Formula; Symmetry; Functional; Energy of formation [eV per atom]; measured
Sc2CsAs2; I4/mmm; r²SCAN+rVV10; -1.1; -
K2GeF6; P-3m1; r²SCAN+rVV10; -3.0; formation enthalpy = -2603 kJ/mol (at 298 K, by solution calorimetry)
Sn2Cu2Co3Hf3Sc2Sb3; Imm2; r²SCANh; -0.6; -
CdY16Si11; P-4; r2SCAN; -0.8; -
PdRhLaBa; Pmmn; r²SCAN+rVV10; -0.6; -
Ni2V5Si; Pmm2; r2SCAN; -0.3; -
Zn4PS2I; I-4; HSE06; -0.7; -
Hf9Bi12Te16; P-3; r²SCAN+rVV10; -0.6; -